First-principles data

When tetragonal RuIrGe2 (P4/mmm) is calculated with DFT (PBEsol) (remark: without LO-TO splitting), the highest-frequency Γ mode without LO–TO splitting is 256 cm⁻¹. When cubic Li8PoTe3 (Pm-3m) is calculated with PET-MAD-S 1.6 (machine-learned potential), the Voigt–Reuss–Hill shear modulus is 17.94 GPa, the VRH Young's modulus is 43.74 GPa, the highest Γ-point phonon frequency of the simulation cell is 393.9 cm⁻¹, the ΔH_mix relative to Li2Po (Fm-3m) and Li2Te (Fm-3m) is 1.516 meV atom⁻¹, the polycrystalline Poisson's ratio ν (Hill average) is 0.219 and the longitudinal acoustic velocity (polycrystalline average) is 3.611 km s⁻¹. When tetragonal MgAg2SiSe4 (I-42m) (+1.5% uniaxial deformation along [001]) is calculated with HSE06 hybrid DFT, the computed band gap is 1.75 eV. When monoclinic InGaBAlP4 (Pm) (-1.2% uniaxial deformation along [001]) is calculated with r2SCAN meta-GGA, the minimum optical phonon frequency ω_min at the Γ point (imaginary modes negative) is 67.54 cm⁻¹. We ran DFT-LDA on monoclinic ordered CuBS0.5Se1.5 (C2) and found that its formation enthalpy is -0.24 eV/atom. We ran HSE03 on CdAl2S4 (P-42m) and found that its computed direct band gap is 3.364 eV. In experiments on CdAl2S4 (I-4), the band gap is 3.82 eV (single crystal, 295 K, transmittance and reflectance). We ran HSE06 hybrid DFT on orthorhombic Ti6HfNb2In3 (Cmmm) and found that its formation enthalpy is -0.13 eV/atom. When PdIn (P63/mmc) is calculated with RPA@r2SCAN, the formation enthalpy is -0.49 eV/atom. Experimentally, PdIn (Pm-3m) has a formation enthalpy of -122.8 kJ/mol (powder, 320 K, liquid-tin solution calorimetry).